compound  space group  case  functional  remark  result  experiment
ordered CdS0.4Se0.4Te0.2  I-4m2, No. 119  (100) facet, 6.5 Å film  MACE-MPA-0 (machine-learned potential)  -  γ_surf 0.28 J/m^2  -
ordered LiTa0.5Nb0.5O3  R-3, No. 148  (11-20) facet, 5.2 Å film  PBEsol  -  electron affinity 3.52 eV  -
TaNbC2  P-6  -  PBE  doubtful: the cell's symmetry or starting geometry may have kept it from a lower structure  formation energy -0.14 eV per atom  -
PtNiSi2  Pmc21, No. 26  Cu(Ni), 1 in 8  PBE  -  cell length a 3.497 angstrom; b-axis lattice constant 5.863 angstrom; cell length c 5.411 angstrom; ⟨d⟩ from the doped site to its 10 NNs 2.580 angstrom; change in average atomic volume 0.730 %  -
AlN  Fm-3m  (110) surface, 5.7 Å film  PBEsol  -  γ_surf 3.25 J/m^2  -
HfTe2  P63mc  sheet, 3 layers  PBE+D3(BJ)  -  electronic density of states near the Fermi level (within about 0.2 eV) 0.288 states/eV per atom  -
Te  -  (0001) film, about 8 Å thick, with Se for the outermost Te  PBE  -  electronic density of states near the Fermi level (within about 0.2 eV) 0.475 states/eV per atom  -
cadmium silicon diarsenide  R3m, No. 160  (11-20) facet, 6.2 Å film  PBE  -  mean NN distance 2.433 angstrom; slab thickness between the outermost nuclei 5.029 angstrom; minimum nearest-neighbour distance 2.324 angstrom  -
Ca2CrWO8  I-4m2, No. 119  -  PBE  -  electron effective mass m* 2.33 m_e  -
spinel trihafnium tetranitride  -  -  PET-MAD-S 1.6 (machine-learned potential)  -  formation energy -1.93 eV per atom  -
TiBrCl  P4/nmm  neutral Ti vacancy, 24-atom cell, from the pure elements  MACE-MPA-0 (machine-learned potential)  -  formation energy E_f -1.49 eV  -
chromium tetraboride  Immm, No. 71  (110) facet, 4.8 Å film  LDA  doubtful  γ_surf 2.89 J/m^2  -
CoNi  R-3m, No. 166  (10-10) facet, 4.2 Å film  PBEsol  -  electronic density of states near the Fermi level (within about 0.2 eV) 1.407 states/eV per atom; DOS spin polarization near E_F -78.13 %; largest local magnetic moment (spin contribution) 1.841 Bohr magnetons  -
Fe2PtPd  Pmmm  (110) surface, 6.5 Å film  LDA  -  electronic density of states near the Fermi level (within about 0.2 eV) 0.876 states/eV per atom; DOS spin polarization near E_F -67.39 %; largest local magnetic moment (spin contribution) 3.067 Bohr magnetons  -
Na4CaCS  P-6m2, No. 187  V(C)⁰, 28-atom cell, from the pure elements  PBEsol  -  formation energy E_f -0.95 eV  -
NbWTe4  P-6m2, No. 187  V(Te)⁰ (next to 3 W), 24-atom cell, from the pure elements  LDA  doubtful: it includes the strain energy of another functional's geometry  formation energy E_f 3.78 eV  -
ordered Mg0.125Cd0.375Zn0.5O  P3m1, No. 156  -  PBE  doubtful: it includes the strain energy of another functional's geometry  formation energy -1.36 eV per atom  -
orthorhombic tungsten monophosphide  -  (001) facet, 6.2 Å film  PBEsol  -  work function Φ 4.93 eV  -
ordered MgCrPBr0.5Cl0.5  Cmm2, No. 35  -  r²SCAN  -  electronic density of states near the Fermi level (within about 0.4 eV) 0.350 states/eV per atom; DOS spin polarization near E_F 99.99 %; largest local magnetic moment (spin contribution) 3.766 Bohr magnetons  -
orthorhombic germanium(II) sulfide  -  -  LDA  -  electron effective mass m* 0.25 m_e  -
ordered InP0.2As0.8  I-4m2, No. 119  -  r²SCAN  -  cell length a 4.294 angstrom; cell length c 30.29 angstrom; theoretical density 5.379 g cm⁻³; mean NN distance 2.622 angstrom; minimum nearest-neighbour distance 2.583 angstrom  -
Zn2STe  R3m  (11-20) surface, 8.2 Å film  PBE+D3  -  electron affinity 3.29 eV  -
cobalt ditelluride  Pnnm, No. 58  -  PBEsol  -  cell length a 5.260 angstrom; b-axis lattice constant 6.194 angstrom; cell length c 3.860 angstrom  a = 5.318, b = 6.319, c = 3.886 Å (single crystal, 293 K, single-crystal X-ray diffraction, on the paper's own axes)
aluminium antimonide  -  Al(Sb)⁰ in a sheet, 36-atom cell  WC  -  work function Φ 4.02 eV  -